Simulation summary

Crystal  Symmetry  System  measured  Functional  Remark  Result
Sc4HfCd  P4/mmm, #123  -  -  rev-vdW-DF2  doubtful: it includes the strain energy of another functional's geometry  energy of formation -0.08 eV per atom
SrMgCu2Zn2  P-3m1, #164  -  -  HISS  -  density of states within about 0.2 eV of the Fermi level 0.389 states/eV per atom
Cu2Lu2STe3  C2  -  -  DFT (PBEsol)  -  density of states within about 0.2 eV of the Fermi level 0.043 states/eV per atom
NbCo2Zn  Fm-3m, #225  under biaxial strain of -1.2% in the (001) plane  -  r2SCAN meta-GGA  -  volume 12.6 Å³ per atom
Cu2CdSnS2Se2  C2  +1.5% biaxial strain in the (001) plane  -  DFT-LDA  -  volume 22.0 Å³ per atom
barium telluride  Pm-3m, #221  under 3 GPa  BaTe (Fm-3m) at ambient pressure: volume = 42.62 Å³/atom (diffraction)  DFT (PBEsol)  -  volume 33.6 Å³ per atom
VW  Pm-3m, #221  -  -  r2SCAN meta-GGA  -  density 13.52 g/cm³; mean distance to the nearest neighbour 2.655 Å; lattice constant a 3.066 Å; shortest distance from W to another atom 2.655 Å
full-Heusler Co2FeAl  -  under biaxial strain of -3% in the (001) plane  -  PBEsol+DMFT  -  largest lasting moment of a d shell in the paramagnet 2.475 μB; largest instantaneous moment of a d shell 2.709 μB